First-principles data

Task: estimate the PBEsol result for Pb$_{3}$HgSnS$_{5}$ (No. 107).
Answer: calculated density 7.502 g/cm^3, mean nearest-neighbour (NN) spacing 2.755 Å, lattice parameter a 4.122 Å, lattice parameter c 28.70 Å and mean bond length between the Hg site and its 2 nearest neighbours 2.662 Å

Q: What does PBE give for NaLiMn$_{2}$O$_{4}$ (No. 3)?
A: The m$_{h}$* (harmonic average over directions) is 0.924 m_0 and the largest local magnetic moment (spin contribution) is 3.727 μB.

Task: estimate the r2SCAN result for NiGeC (No. 216) (lattice parameters set to NiSiC values).
Answer: density of electronic states g(E) within roughly 0.2 eV on either side of the Fermi level 0.307 states/eV per atom, mean magnitude of the group velocity on the Fermi surface 5.548 10⁵ m/s and largest local magnetic moment (spin contribution) 0.000 μB

Q: What does vdW-DF-cx give for WReS$_{4}$ (No. 164)?
A: The mean atomic volume is 17.3 Å³ per atom.

Task: estimate the HSE06 result for an atomically thin sheet of W$_{2}$S$_{3}$Se (lattice parameters set to Re$_{2}$S$_{3}$Se values) (remark: doubtful).
Answer: ionization energy 6.03 eV

Q: What does rev-vdW-DF2 give for CrTaTe₄ (#10) ((010)-layered antiferromagnetic order)?
A: The calculated density is 7.710 g/cm^3 and the mean nearest-neighbour (NN) spacing is 2.727 Å.

Q: What does r2SCAN give for AsNbS$_{4}$ (No. 8) (lattice parameters set to SbNbS$_{4}$ values)?
A: The theoretical minimum direct band gap is 0.862 eV.

Q: What does r²SCAN+rVV10 give for MoReS4 (P-6m2) (at 1 GPa)?
A: The mean atomic volume is 17.7 Å³ per atom.

Task: estimate the MACE-MPA-0 (machine-learned potential) result for Fe$_{2}$Co$_{3}$Ni$_{3}$ (No. 115) (under biaxial strain of -0.8% in the (001) plane).
Answer: mean atomic volume 11.2 Å³ per atom

Task: estimate the GFN1-xTB (tight binding) result for α-germanium.
Answer: G$_{H}$ 32.73 GPa, aggregate Young's modulus Y (VRH) 84.84 GPa, elastic tensor component C$_{11}$ 103.8 GPa, elastic tensor component C$_{12}$ 52.20 GPa, elastic tensor component C$_{44}$ 38.36 GPa and isotropic Poisson ratio (VRH) 0.296
As measured, it has a shear modulus of 53.82 GPa (298 K, quasi-isotropic), a Young's modulus of 131.7 GPa (298 K), a C11 of 128.8 GPa (300 K), a C12 of 48.3 GPa (single crystal, 298 K, adiabatic), a C44 of 67.08 GPa (single crystal, 300 K) and a Poisson's ratio of 0.278 (cubic).

Q: What does PBEsol give for an atomically thin sheet of W$_{2}$MoS$_{4}$Se$_{2}$ (biaxial in-plane strain ε = +3%) (remark: doubtful)?
A: The ionization energy is 5.77 eV.

Task: estimate the PBE+U result for K2V2O3F2 (C2/m).
Answer: E$_{form}$ -2.54 eV/atom

Task: estimate the PBEsol result for Bi (bismuth) (No. 129).
Answer: density of electronic states g(E) within roughly 0.2 eV on either side of the Fermi level 0.563 states/eV per atom and total energy with respect to the C2/m structure 9.35 meV atom⁻¹

Task: estimate the GW (G0W0 from PBE) result for K2TaBiO6 (Fm-3m) (on the lattice of K2TaNbO6).
Answer: theoretical electronic band gap 2.83 eV

Q: What does PBEsol give for CSi7 (Cm)?
A: The mean bond length between the C site and its 4 nearest neighbours is 2.005 Å.

Q: What does PBE give for VTaCSi (No. 160)?
A: The density of electronic states g(E) within roughly 0.2 eV on either side of the Fermi level is 0.899 states/eV per atom and the mean magnitude of the group velocity on the Fermi surface is 3.495 10⁵ m/s.

Task: estimate the PET-OMat-S (machine-learned potential) result for SnGeSi$_{4}$ (No. 44) (-2.25% (001) biaxial strain, out-of-plane dimension fixed).
Answer: lowest optical phonon frequency at Γ (imaginary shown as negative) 70.98 cm-1

Q: What does PET-MAD-S 1.6 (machine-learned potential) give for fluorite-type nickel disilicide (-3% [110] uniaxial strain, lateral dimensions fixed)?
A: The strain energy is 11.05 meV atom⁻¹ and the σ$_{uniaxial}$ (tensile > 0) is -9.381 GPa.

Q: What does PBE0 give for rock-salt tin telluride (No. 225) (under an applied pressure of 1.5 GPa) (remark: doubtful: the cells may be in different spin or electronic states, so their differences needn't come from the stated change)?
A: The theoretical electronic band gap is 0.57 eV.
Experiment gives SnTe (NaCl type, Fm-3m) at ambient pressure a band gap of 0.18 eV (300 K).

Q: What does MACE-MPA-0 (machine-learned potential) give for ZrVSiN (No. 160)?
A: The mean atomic volume is 13.6 Å³ per atom.

Task: estimate the r2SCAN result for KScTi2O6 (Pmm2) (remark: doubtful).
Answer: CBM effective mass 1.47 m_0

Q: What does PBE+D2 give for Ti$_{4}$C$_{3}$N (No. 221)?
A: The density of electronic states g(E) within roughly 0.2 eV on either side of the Fermi level is 0.224 states/eV per atom.

Task: estimate the r2SCAN result for Fe$_{3}$Co$_{3}$Si$_{2}$ (No. 160) (under biaxial strain of -4.5% in the (0001) plane) (remark: doubtful).
Answer: density of electronic states g(E) within roughly 0.2 eV on either side of the Fermi level 0.176 states/eV per atom and spin polarization near E$_{F}$ 85.65 %

Task: estimate the r2SCAN result for a sheet of Ge2S3Se (remark: doubtful).
Answer: CBM effective mass 0.28 m_0